crystal  symmetry  case  theory  calculated energy band gap [eV]  experimental value
Pd3CuAg2O6  P2/m  -  HISS  0.0  -
Re$_{3}$Si  Pm$\bar{3}$n  -  TM  0.0  -
HfTaZn2  P4/mmm  -  hybrid DFT (HSE06)  0.0  -
AgScTe$_{2}$  P$\bar{3}$m1  -  HSE06+D3  0.8  -
ClLa$_{2}$O  R$\bar{3}$m  -  hybrid DFT (HSE06)  0.0  -
MgHfIrGa  F-43m  -  DFT (LDA)  0.0  -
AgSbSn  Amm2  -  hybrid DFT (HSE06)  0.0  -
LT-GePtTi  -  uniaxial strain ε = +0.75% along [110]  WC  0.9  -
lead(IV) sulfide  I4/mcm  uniaxially strained by +3.6% along [100], zero transverse strain  DFT-PBEsol  0.0  -
BiCaIMg  R$\bar{3}$m  -  DD-RSH-CAM  2.4  -
PbGe2  P-3m1  on the lattice of SnGe2  DFT-PBEsol  0.0  -
Fe$_{2}$ILiO$_{6}$  R3  -  HISS  3.9  -
AsNbP$_{2}$Ta$_{2}$  Amm2  -  hybrid DFT (HSE06)  0.0  -
HP1-silicon disulfide  -  2 GPa  HSE06+D3  3.9  -
Cu$_{3}$SSeTl  C2/m  -  HISS  1.2  -
CsRbNa2Ti2O6  Amm2  -  hybrid DFT (HSE06)  5.3  -
HK$_{3}$Se  Pm$\bar{3}$m  -  DFT (LDA)  3.1  -
Hf$_{2}$Mg$_{3}$Ru  P4/mmm  -  optB88-vdW  0.0  -
MgGaP  P4/nmm  -  MS-B86bl  0.0  -
AgMg2GaO4  I-42m  +2.25% shear strain between [001] and [100]  hybrid DFT (HSE06)  2.4  -
ORb$_{2}$Se$_{2}$Zn$_{2}$  C2/m  uniaxial strain ε = +2% along [100]  TASK  3.7  -
F$_{4}$PTl  C2  -  hybrid DFT (HSE06)  5.3  -
MgO$_{2}$Zn  P4/mmm  uniaxially strained by +1% along [110], zero transverse strain  revTPSS  1.5  MgO2Zn (alloy, P63mc): band gap = 4.5 eV (film)
SrCd2PtPb  I4mm  -  DFT (r2SCAN)  0.0  -